Calculated properties

PET-OMat-S (machine-learned potential) gives Ca₂CuBi (No. 71) a V/N of 27.1 Å^3/atom.
r2SCAN+D4 predicts that N (No. 71) has a V/N of 19.8 Å^3/atom.
MACE-MPA-0 (machine-learned potential) gives Ga₃Sb₃Te₄Se₂ (No. 2) a V/N of 28.8 Å^3/atom.
CAM-B3LYP+SOC gives Na₂HfTeO₆ (No. 148) a V/N of 11.8 Å^3/atom.
GGA-PBEsol predicts that KIrSe2 (R-3m) has a V/N of 22.3 Å^3/atom.
GGA-PBEsol gives Rb₂CaThO₄ (No. 10) (+2.4% biaxial strain in the (010) plane) a V/N of 18.7 Å^3/atom.
PET-MAD-S 1.6 (machine-learned potential) gives HfRh₂Zn (No. 123) a V/N of 15.0 Å^3/atom.
optB88-vdW gives InGa2AlSb4 (P-42m) a V/N of 32.0 Å^3/atom.
PET-OMAD-S (machine-learned potential) gives Ga₅NP₄ (No. 82) a V/N of 17.9 Å^3/atom.
MACE-MPA-0 (machine-learned potential) gives V2MoO8 (Cmm2) (+2% uniaxial strain along [100]) a V/N of 14.2 Å^3/atom. In experiments on unstrained V2MoO8 (Cmm2), the volume is 13.18 Å³/atom (diffraction).
GGA-PBEsol gives TaPdCu (No. 187) a V/N of 14.4 Å^3/atom.
LDA gives Pb5Se4Te (R-3m) a V/N of 28.6 Å^3/atom.
LAK predicts that rock-salt InAs (Fm-3m) has a V/N of 24.2 Å^3/atom. In experiments on InAs (F-43m), the volume is 27.79 Å³/atom (diffraction).
MACE-MPA-0 (machine-learned potential) gives VAl (No. 8) a V/N of 14.4 Å^3/atom.
GGA-PBEsol gives Ca₂CdTeO₆ (No. 146) a V/N of 13.2 Å^3/atom.
rVV10 gives InSbS₃ (No. 12) (-0.5% biaxial strain in the (100) plane) a V/N of 25.2 Å^3/atom.